crystal, space group, system, method, volume [Å³ per atom], experiment
Ba3SiSe4O, "R3m, no. 160", -, DFT-LDA, 29, -
AuAgNa2Se2, "P-6m2, no. 187", -, DFT (PBEsol), 22, -
Sc6P3TeSe2, C2/m, -, vdW-DF3-opt1, 20, -
Hg3Zn2Se5, R3m, -, DFT (PBEsol), 26, -
AlCuCo2, "I4/mmm, no. 139", -, r2SCAN meta-GGA, 12, -
Zn3CdS4, "Amm2, no. 38", under biaxial strain of -0.8% in the (001) plane, PET-MAD-S 1.6 (machine-learned potential), 21, -
InAlHf2Sc4C2, "I4/mmm, no. 139", -, HSE06 hybrid DFT, 18, -
ZnHg2MgSe4, "R3m, no. 160", -, HSE06 hybrid DFT, 27, -
Ga2In5N3As4, "R3m, no. 160", -, r2SCAN meta-GGA, 21, -
NiAsS, "Pmn2_1, no. 31", -, DFT (PBEsol), 15, NiAsS (P213): volume = 15.28 Å³/atom (diffraction)
Pt2AgGa, P4/mmm, -, vdW-DF3-opt2, 15, -
Ag2Ga2S3Te, P3m1, at 1 GPa, optB88-vdW, 24, -
V4TaZr3Ge4, "I4mm, no. 107", -, HISS, 16, -
MgPSe2Br, C2/m, -, r2SCAN meta-GGA, 25, -
Sc2AgAsSe2, "I-4m2, no. 119", +1% uniaxial strain parallel to [100], DFT (PBEsol), 27, -
InZn2Zr3, "P4/mmm, no. 123", -, r2SCAN meta-GGA, 19, -